formula & space group & case & method & remark & result & measured \\
\hline
SiO2 & Pna21 & -2.25% uniaxial strain along [001] & DFT-PBE & - & longest Si–neighbour distance in the first coordination sphere 1.627 angstrom; mean lateral strain ε$_{lat}$ 0.059 % & - \\
tetragonal TiAgPt$_{2}$ intermetallic & P4/mmm & - & EAM (force field) & - & stiffness matrix element C44 65.27 GPa; ν$_{H}$ 0.388; polycrystalline longitudinal sound velocity 4.102 km/s; aggregate shear-wave velocity V$_{S}$ 1.757 km/s; Debye characteristic temperature from elastic data 235.9 K & - \\
tetragonal CN$_{2}$Sr$_{6}$Te & P4/mmm & - & DFT-PBEsol & - & unit-cell parameter a 5.010 angstrom; c lattice constant 10.09 angstrom; density 4.546 g/cm³; mean nearest-neighbour (NN) spacing 2.705 angstrom; shortest bond length from N to its first coordination sphere 2.508 angstrom; longest N–neighbour distance in the first coordination sphere 2.538 angstrom & - \\
monoclinic carborundum & Cm & - & TPSS & - & density of states N(E) averaged over approximately E$_{F}$ ± 0.2 eV 0.109 states/eV per atom & - \\
tetragonal ordered Ba$_{0.5}$Ca$_{0.5}$HfO$_{3}$ & P4/mmm & - & DFT-PBE & doubtful & hole effective mass (harmonic mean over directions) 1.291 m_0 & - \\
rhombohedral Cu$_{2}$Zn$_{3}$O$_{5}$ (copper zinc oxide) & R3m & - & SevenNet-l3i5 (machine-learned potential) & - & G$_{VRH}$ 15.48 GPa; Young's modulus (Voigt–Reuss–Hill average) 44.64 GPa; stiffness matrix element C11 174.5 GPa; stiffness matrix element C12 121.5 GPa; stiffness matrix element C13 99.06 GPa; stiffness matrix element C33 159.6 GPa & - \\
triclinic RbCrF$_{5}$ (rubidium chromium fluoride) & P1 & - & PBE+U & - & calculated band gap on the k-point mesh, which may exceed the true gap (0 if below 0.1 eV) 1.81 eV & - \\
MgSn5O6 & Cm & at 3 GPa & PBE+D3(BJ) & - & min. optical phonon freq. at Γ (imag. as negative) 35.20 cm⁻¹ & - \\
monoclinic ordered Ga$_{0.75}$Al$_{0.25}$N & Cm & - & DFT (LDA) & - & volume per atom 11.0 Å^3/atom & - \\
WS2 & - & sheet & DFT-PBE & - & electron affinity 3.91 eV & - \\
PdS$_{5}$SeTa$_{2}$ & - & 2D slab, uniaxial strain ε$_{xx}$ = +1%, x ∥ shortest lattice vector & DFT-PBEsol & - & unit-cell parameter a 3.281 angstrom; unit cell dimension b 18.11 angstrom; mean nearest-neighbour (NN) spacing 2.405 angstrom; thickness d from the bottommost to the topmost atom 3.589 angstrom; shortest bond length from Pd to its first coordination sphere 2.319 angstrom; longest Pd–neighbour distance in the first coordination sphere 2.440 angstrom & - \\
rhombohedral BaTiNi$_{2}$Sb$_{2}$ (barium titanium nickel antimonide) & R3m & - & DFT-PBEsol & - & volume per atom 22.0 Å^3/atom & - \\
monoclinic Cd$_{3}$Se$_{2}$SnTe$_{2}$ & C2/m & - & DFT-PBE & - & volume per atom 27.4 Å^3/atom & - \\
hexagonal HIV & P6$_{3}$/mmc & - & DFT-PBE & - & density of states N(E) averaged over approximately E$_{F}$ ± 0.2 eV 1.244 states/eV per atom; spin polarization near E$_{F}$ 100 %; largest local magnetic moment (spin contribution) 2.467 Bohr magnetons & - \\
orthorhombic BN$_{2}$Sc & Pmmn & - & DFT (LDA) & doubtful: it includes the strain energy of another functional's geometry & ΔH$_{f}$ -1.23 eV per atom & - \\
cubic perovskite strontium cobaltate & - & - & DFT-HSE06 & - & largest local magnetic moment (spin contribution) 3.033 Bohr magnetons & ordered moment 2.1 μB (cubic perovskite, polycrystal, for Co, electrochemical synthesis) \\
Cu2GePAs & P4mm & - & PET-OMat-S (machine-learned potential) & - & stiffness matrix element C11 83.71 GPa; stiffness matrix element C12 46.66 GPa; stiffness matrix element C13 48.61 GPa; stiffness matrix element C33 73.89 GPa; stiffness matrix element C44 -6.89 GPa & - \\
triclinic ordered AgIn$_{0.5}$Al$_{0.5}$O$_{2}$ & P1 & - & SevenNet-l3i5 (machine-learned potential) & - & G$_{VRH}$ 38.94 GPa; Young's modulus (Voigt–Reuss–Hill average) 105.9 GPa; highest Γ-point phonon frequency of the simulation cell 628.6 cm⁻¹; energy relative to the C2/m ordering -5.868 meV/atom & - \\
trigonal ordered HfW$_{0.5}$Mo$_{1.5}$N$_{3}$ & P3m1 & uniaxially strained by +1.6% along [0001] & r2SCAN+rVV10 & - & calculated energy band gap 0.00 eV & - \\
rhombohedral IrV$_{2}$RuO$_{6}$ (iridium vanadium ruthenium oxide) & R3 & - & DFT-PBEsol & - & total magnetic moment per atom 0.30 Bohr magnetons per atom & - \\
monoclinic Ge$_{5}$Si$_{9}$ & C2 & (001) biaxial strain, ε = +0.8% & GFN1-xTB (tight binding) & doubtful: the gap is so narrow that the bands may be inverted & effective mass of electrons 0.35 m_0 & - \\
titanium aluminium carbide 312 MAX phase & - & (0001) biaxial strain, ε = +0.5% & PET-MAD-S 1.6 (machine-learned potential) & - & ΔE vs. the undeformed cell 0.710 meV/atom; average in-plane stress (tensile positive) 1.779 GPa & - \\
anatase-type zirconium(IV) oxide & - & (001) biaxial strain, ε = +1% & DFT-PBEsol & - & unit-cell parameter a 4.041 angstrom; c lattice constant 10.53 angstrom; density 4.762 g/cm³; mean nearest-neighbour (NN) spacing 2.080 angstrom; shortest bond length from Zr to its first coordination sphere 2.080 angstrom; longest Zr–neighbour distance in the first coordination sphere 2.137 angstrom & unstrained ZrO2 (baddeleyite, P21/c): density 5.7 g/cm³ (specific gravity) \\
trigonal TaWAl$_{10}$ intermetallic & P312 & uniaxially strained by -1.2% along [11$\bar{2}$0] & EAM (force field) & - & volume per atom 16.8 Å^3/atom & - \\
hexagonal LaCrGe$_{3}$ (lanthanum chromium germanide) & P6$_{3}$/mmc & +3% biaxial strain in (11$\bar{2}$0), no Poisson relaxation & DFT-PBE & - & total magnetic moment per atom 0.30 Bohr magnetons per atom & unstrained LaCrGe3 (hexagonal, P63/mmc): saturation moment per atom 0.25 μB \\
zinc monoxide & - & uniaxially strained by -1% along [0001] & DFT-PBE & - & volume per atom 12.4 Å^3/atom & unstrained ZnO (P63mc): volume 11.90 Å³/atom (293 K, diffraction) \\
wurtzite boron monoarsenide & - & +2% biaxial strain in (0001), no Poisson relaxation & CHGNet 0.3.0 (machine-learned potential) & - & ΔE vs. the undeformed cell 6.971 meV/atom; average in-plane stress (tensile positive) 3.881 GPa & - \\
rhombohedral PtS$_{7}$SeSn$_{3}$ & R3m & uniaxially strained by +1% along [0001] & DFT-PBEsol & without LO-TO splitting & highest Γ-point phonon frequency 334 cm⁻¹ & - \\
orthorhombic ordered SrBiO$_{2}$Br$_{0.5}$Cl$_{0.5}$ & Amm2 & (001) biaxial strain, ε = -2.25% & DFT-PBE & - & hole effective mass (harmonic mean over directions) 2.529 m_0; ΔE vs. the undeformed cell 8.745 meV/atom; average in-plane stress (tensile positive) -2.835 GPa & - \\
monoclinic ordered Zr$_{1.5}$Ti$_{0.5}$O$_{3}$Se & Pm & - & DFT-PBE & - & volume per atom 15.5 Å^3/atom & - \\
monoclinic C$_{5}$Ge$_{3}$Si$_{8}$ & Cm & uniaxially strained by -1.2% along [001] & DFT-r2SCAN & - & unit-cell parameter a 22.89 angstrom; unit cell dimension b 3.346 angstrom; c lattice constant 5.881 angstrom; density 3.828 g/cm³; mean nearest-neighbour (NN) spacing 1.986 angstrom; shortest bond length from Ge to its first coordination sphere 2.238 angstrom & - \\
cubic Pb$_{2}$NiMoO$_{6}$ (lead nickel molybdenum oxide) & Fm$\bar{3}$m & - & DFT-PBEsol & - & ΔH$_{f}$ -1.41 eV per atom & - \\